First-principles data

We ran mBEEF on UFeSn in P-62m (remark: doubtful) and found that its DOS near E_F (about ±0.2 eV) is 1.442 states/eV per atom, its spin polarization ratio near the Fermi energy is 85.23 % and its largest local magnetic moment (spin contribution) is 2.445 Bohr magnetons.

When SrCu₃ in R-3m is calculated with PBEsol+D3(BJ), the DOS near E_F (about ±0.2 eV) is 0.393 states/eV per atom and the average Fermi velocity is 6.351 10⁵ m/s.

We ran rVV10 on Mg₅Pd₄Pt in P4/mmm (remark: doubtful) and found that its DOS near E_F (about ±0.2 eV) is 0.278 states/eV per atom.

We ran PBEsol on CaTiSe3 in Pm-3m and found that its DOS near E_F (about ±0.2 eV) is 0.405 states/eV per atom.

We ran MS-PBEl on Hf2TaS2Se4 in P3m1 (-0.8% uniaxial strain along [0001]) and found that its DOS near E_F (about ±0.2 eV) is 0.294 states/eV per atom.

When Ni2B in I4/mcm is calculated with HSE06, the DOS near E_F (about ±0.2 eV) is 0.368 states/eV per atom.

We ran r²SCAN on Nb₅Te₄ in I4/m (uniaxial [001] strain of +3%) (remark: doubtful: the average over energy may be far from the value at the Fermi level itself, and can even change the other way) and found that its DOS near E_F (about ±0.2 eV) is 0.609 states/eV per atom.

When cubic Mn3Ga in Fm-3m (+3% biaxial strain in the (111) plane) is calculated with r²SCAN, the DOS near E_F (about ±0.2 eV) is 0.559 states/eV per atom, the average Fermi velocity is 4.249 10⁵ m/s, the spin polarization ratio near the Fermi energy is -6.32 % and the largest local magnetic moment (spin contribution) is 3.770 Bohr magnetons. Measurements on unstrained Mn3Ga (I4/mmm) find an ordered moment of 2 μB (powder, for Mn, neutron diffraction).

When dhcp aluminum is calculated with LDA, the DOS near E_F (about ±0.2 eV) is 0.397 states/eV per atom and the average Fermi velocity is 13.05 10⁵ m/s.

When Mo₄AlGeC₂ in P-6m2 ((10-10) biaxial strain, ε = +1.2%) is calculated with HSE06, the DOS near E_F (about ±0.2 eV) is 0.446 states/eV per atom, the elastic strain energy is 4.924 meV atom⁻¹ and the mean in-plane normal stress in the tension-positive convention is 4.897 GPa.

When W5Cr4 in I4/mmm is calculated with SCAN, the DOS near E_F (about ±0.2 eV) is 0.491 states/eV per atom.

When GeSnS₂Te₂ in P-3m1 is calculated with r²SCAN, the DOS near E_F (about ±0.2 eV) is 0.431 states/eV per atom.

We ran PBEsol on Pt2Pd3Cu in P4/mmm and found that its DOS near E_F (about ±0.2 eV) is 1.518 states/eV per atom, its shear modulus (VRH average) is 66.61 GPa, its VRH-averaged elastic modulus E is 181.9 GPa, its C11 is 340.5 GPa, its C12 is 148.2 GPa and its C13 is 199.4 GPa.

We ran LAK on Ir₇Pt in Fmm2 (uniaxial [001] strain of +3%) and found that its DOS near E_F (about ±0.2 eV) is 1.301 states/eV per atom.

We ran r²SCAN on rhombohedral perovskite LaCuO₃ (+2% strain along [11-20], no Poisson relaxation) and found that its DOS near E_F (about ±0.2 eV) is 0.260 states/eV per atom, its elastic strain energy is 3.221 meV atom⁻¹ and its uniaxial stress σ (positive in tension) is 4.898 GPa.

When Zr₂PtNi in P2₁/m is calculated with PBEsol, the DOS near E_F (about ±0.2 eV) is 0.608 states/eV per atom.

When Ru7PtNi2 in P3m1 is calculated with TM, the DOS near E_F (about ±0.2 eV) is 1.060 states/eV per atom.

We ran PBEsol on Co3Ir2Si5 in C2/m (-1.6% uniaxial strain along [100]) and found that its DOS near E_F (about ±0.2 eV) is 0.519 states/eV per atom, its elastic strain energy is 1.625 meV atom⁻¹ and its uniaxial stress σ (positive in tension) is -2.658 GPa.

We ran mBEEF on Ba₂GaSe in Cmcm (+4.5% shear deformation between [100] and [001]) and found that its DOS near E_F (about ±0.2 eV) is 0.574 states/eV per atom.

When Fe₂Co₅Ni₂Si in P4/mmm is calculated with r²SCAN, the DOS near E_F (about ±0.2 eV) is 1.741 states/eV per atom.

When delta′-dititanium nitride (uniaxial [001] strain of +1.2%) is calculated with PBEsol, the DOS near E_F (about ±0.2 eV) is 0.404 states/eV per atom, the elastic strain energy is 1.419 meV atom⁻¹ and the uniaxial stress σ (positive in tension) is 3.307 GPa.

We ran AM05 on Ti₂Fe₂In in P4/mbm and found that its DOS near E_F (about ±0.2 eV) is 0.898 states/eV per atom, its spin polarization ratio near the Fermi energy is -18.52 % and its largest local magnetic moment (spin contribution) is 1.484 Bohr magnetons.

When SnCd₂S₂Se in I4mm is calculated with PBEsol, the DOS near E_F (about ±0.2 eV) is 0.167 states/eV per atom.

We ran SCAN+rVV10 on Mo4Co3Ir in Pmm2 (at 2 GPa) and found that its DOS near E_F (about ±0.2 eV) is 0.872 states/eV per atom.

We ran r²SCAN on Zr₃MoC₄ in I4/mmm and found that its DOS near E_F (about ±0.2 eV) is 0.350 states/eV per atom.

We ran r2SCAN-L on BaV₂HfO₆ in P4/mmm and found that its DOS near E_F (about ±0.2 eV) is 0.255 states/eV per atom, its spin polarization ratio near the Fermi energy is 92.15 % and its largest local magnetic moment (spin contribution) is 1.686 Bohr magnetons.

When IrAgCu₂Ga₄ in P3m1 is calculated with r²SCAN, the DOS near E_F (about ±0.2 eV) is 0.216 states/eV per atom.

We ran r²SCAN on Np in Pnma and found that its DOS near E_F (about ±0.2 eV) is 2.087 states/eV per atom, its shear modulus (VRH average) is 110.5 GPa, its VRH-averaged elastic modulus E is 269.1 GPa, its isotropic Poisson ratio (VRH) is 0.218, its polycrystalline longitudinal sound velocity is 3.760 km s⁻¹ and its v_t (polycrystal) is 2.259 km s⁻¹. Measurements on Np (Pnma) find a shear modulus of 82.8 GPa (polycrystal, 298 K, ultrasonic pulse overlap), a Young's modulus of 200 GPa (polycrystal, 298 K, From ultrasonic longitudinal and shear speeds), a Poisson's ratio of 0.22 (polycrystal, 298 K, From ultrasonic longitudinal and shear speeds), a longitudinal speed of sound of 3.34 km/s (polycrystal, 298 K, Ultrasonic pulse overlap) and a transverse speed of sound of 2 km/s (polycrystal, 298 K, Ultrasonic pulse overlap).

We ran HSE06 on Pt₃TeSe₃S₂ in Cm (ε_biax = -4.5% in the (010) plane, all other strains zero) and found that its DOS near E_F (about ±0.2 eV) is 0.097 states/eV per atom.

We ran HSE06 on FePdP in P4/nmm and found that its DOS near E_F (about ±0.2 eV) is 0.368 states/eV per atom, its spin polarization ratio near the Fermi energy is 11.72 % and its largest local magnetic moment (spin contribution) is 2.144 Bohr magnetons.

When FeB-type titanium monosilicide in Pnma (+3.6% shear deformation between [001] and [100]) is calculated with SCAN, the DOS near E_F (about ±0.2 eV) is 0.284 states/eV per atom.

When VAu in P4/mmm is calculated with PBEsol (remark: not the ground state; doubtful), the DOS near E_F (about ±0.2 eV) is 1.301 states/eV per atom and the average Fermi velocity is 3.426 10⁵ m/s.